Calculated properties

Within PBEsol, ordered Rb0.2Li0.8F in I4_1/amd (compare: mixture) is found to have a volume calculated with the PBEsol functional of 10.98 Å³ per atom and an energy of formation ΔEf (GGA-PBEsol) of -2.855 eV per atom.

Within PBEsol, Li4Fe2Ti2O9 in Cmmm (compare: mixture) is found to have a volume calculated with the PBEsol functional of 9.69 Å³ per atom, an energy of formation ΔEf (GGA-PBEsol) of -2.231 eV per atom and a largest atomic magnetic moment calculated with the PBEsol functional of 3.41 μ_B.

double perovskite Ba2LuTaO6 (compare: mixture) was studied in PBEsol, where its volume calculated with the PBEsol functional equals 14.52 Å³ per atom and its energy of formation ΔEf (GGA-PBEsol) equals -3.270 eV per atom.

Ti6Nb7Mo3Cu2 in P4mm (compare: mixture) was studied in PBEsol, where its volume calculated with the PBEsol functional equals 15.99 Å³ per atom and its energy of formation ΔEf (GGA-PBEsol) equals -0.049 eV per atom.

Heusler MgNi2Sb (compare: mixture) was studied in PBEsol, where its volume calculated with the PBEsol functional equals 14.14 Å³ per atom and its energy of formation ΔEf (GGA-PBEsol) equals -0.252 eV per atom. Measurements on it find a volume of 13.84 Å³/atom (diffraction).

Within PBEsol, LiBPO4F in P2_1 (compare: mixture) is found to have a volume calculated with the PBEsol functional of 11.65 Å³ per atom and an energy of formation ΔEf (GGA-PBEsol) of -2.514 eV per atom.

Within PBEsol, Ba2Pt3O8 in C2/m (compare: mixture) is found to have a volume calculated with the PBEsol functional of 15.11 Å³ per atom and an energy of formation ΔEf (GGA-PBEsol) of -1.357 eV per atom.

Within PBEsol, PrFe2Si2 in I4/mmm (compare: elements) (remark: 4f levels left out) is found to have a volume calculated with the PBEsol functional of 15.43 Å³ per atom and an energy of formation ΔEf (GGA-PBEsol) of -0.660 eV per atom. Measurements on it find a volume of 16.21 Å³/atom (diffraction).